Calculated properties

| Formula | Symmetry | Case | Functional | Result | lab value |
|---|---|---|---|---|---|
| La₁₀OSe₁₄ | I4₁/acd | lattice parameters and atomic positions from r2SCAN+rVV10 | r2SCANh | calculated least direct gap 2.45 eV | - |
| ulexite (NaCaB₅O₆(OH)₆·5H₂O) | - | - | PBE+D3 | lattice constant a 6.609 Å; lattice constant b 8.710 Å; lattice constant c 12.772 Å; cell angle α 104.96 degrees; cell angle β 90.59 degrees; cell angle γ 108.39 degrees | - |
| NaCl-type YbSe | - | - | DFT (PBEsol) | lattice constant a 5.722 Å | a = 5.93 Å |
| Bi4Ge3O12 | I-43d | - | revPBE | electronic permittivity 4.40 | electronic permittivity 4.33 (at room temperature, by infrared reflectivity, on a single crystal) |
| YNi₂B₂C | I4/mmm | - | r2SCAN+rVV10 | formation energy -0.6 eV/atom | - |
| PtTe | R-3m | - | DFT (PBEsol) | longitudinal speed of sound 3.03 km/s; transverse speed of sound 1.55 km/s; Debye temperature 179 K | - |
| FeB-type HfSi | - | - | HSE06, corrected for spin-orbit coupling | formation energy -0.9 eV/atom | formation enthalpy -142 kJ/mol (298 K) |
| O'3-NaNiO2 | C2/m | - | vdW-DF3-opt2 | volume 10 Å³/atom | volume 9.98 Å³/atom (diffraction) |